Crystal	Space group	System	Functional	Remark	Result	experimental value
BiSb3Se4Te2	Pm	under biaxial strain of +1.5% in the (001) plane	TPSS	-	calculated band gap E_g 0.3 eV	-
NbZrSi2O8	I-4m2	ε_[001] = +3.6%, uniaxial	PBEsol	-	cell parameter a 6.519 Å; lattice parameter c 6.131 Å; crystallographic density D_x 4.694 g cm⁻³; mean nearest-neighbour (NN) spacing 1.719 Å; d_min(Zr–first shell) 2.113 Å; maximum distance from Zr to its first-shell neighbors 2.297 Å	-
aluminum arsenide	-	-	PBEsol	-	volume per atom 23 Å³ per atom	volume = 22.67 Å³/atom (diffraction)
MgCdS2	P3m1	+4.5% uniaxial strain along [11-20]	PBE	-	mean strain normal to the load axis -1.636 %	-
GeTe	P63/mmc	-	rev-vdW-DF2	-	energy relative to the rock-salt phase 56.29 meV per atom	-
CoFeCTe	Pmn2_1	-	PBEsol	-	near-Fermi-level density of states (DOS, window half-width ≈ 0.2 eV) 0.578 states/eV per atom	-
Tl2ZnCrF7	Ima2	-	PBE+U	-	largest local magnetic moment (spin contribution) 2.920 μ_B	-
Bi2TaS3	P-3m1	under an applied pressure of 1 GPa	LDA	-	calculated band gap E_g 0.0 eV	-
double perovskite Ba2FeMoO6	Fm-3m	at 4.5 GPa	MACE-MPA-0 (machine-learned potential)	-	volume per atom 13 Å³ per atom	Ba2FeMoO6 (Fm-3m) at ambient pressure: volume = 13.13 Å³/atom (diffraction)
zirconium titanate	Pmmm	uniaxially strained by +2% along [001], zero transverse strain	PET-MAD-S 1.6 (machine-learned potential)	-	strain energy E_s 6.196 meV per atom; uniaxial tensile stress (negative in compression) 8.291 GPa	-
MgS2	R-3m	-	PET-OMAD-S (machine-learned potential)	-	volume per atom 20 Å³ per atom	-
rutile SnO2	P42/mnm	+3% biaxial strain in the (001) plane	PBEsol	-	cell parameter a 4.914 Å; lattice parameter c 3.153 Å; crystallographic density D_x 6.575 g cm⁻³; mean nearest-neighbour (NN) spacing 2.070 Å; d_min(O–first shell) 2.070 Å; maximum distance from O to its first-shell neighbors 2.133 Å	unstrained SnO2 (cassiterite, P42/mnm): density = 6.8 g/cm³ (natural mineral, specific gravity); unstrained SnO2 (rutile type, P42/mnm): a = 4.75, c = 3.19 Å
antifluorite sodium selenide	Fm-3m	-	LDA	-	volume per atom 25 Å³ per atom	volume = 26.31 Å³/atom (diffraction)
La2VMoN4	P-6m2	under biaxial strain of +3% in the (0001) plane	PBE	-	volume per atom 13 Å³ per atom	-
simple cubic antimony	-	-	PET-OMat-S (machine-learned potential)	-	volume per atom 30 Å³ per atom	volume = 31.55 Å³/atom (diffraction)
ReCuZnAl	P4mm	under an applied pressure of 8 GPa	WC	-	calculated band gap E_g 0.0 eV	-
Sc2GeSiO7	Cm	-	PBEsol	doubtful	cell parameter a 6.412 Å	-
AgLiTaNbO6	R3	-	SevenNet-l3i5 (machine-learned potential)	-	Hill-averaged shear modulus G_H 34.89 GPa; Hill Young's modulus E_H 93.68 GPa; c11 159.7 GPa; c12 67.52 GPa; c13 64.81 GPa; c33 179.0 GPa	-
Al3AsSb2	I-4m2	-	PBE0	-	calculated direct gap E_g,dir 2.268 eV	-
CuFeNi4O8	F-43m	-	PBE+U	-	heat of formation -1.2 eV/atom	-
AuGaSe2	P3m1	-	SevenNet-l3i5 (machine-learned potential)	-	volume per atom 27 Å³ per atom	-
Cr2Fe2C	P4/mmm	ε_[001] = -2%, uniaxial	PBE	doubtful	mean strain normal to the load axis 0.302 %	-
Hf2Zr3TaN6	P3m1	-	r²SCAN	-	volume per atom 12 Å³ per atom	-
In3GaTe2Se2	P3m1	-	HSE06@PBE	doubtful: a single step from semilocal orbitals may not be sound here	calculated direct gap E_g,dir 0.338 eV	-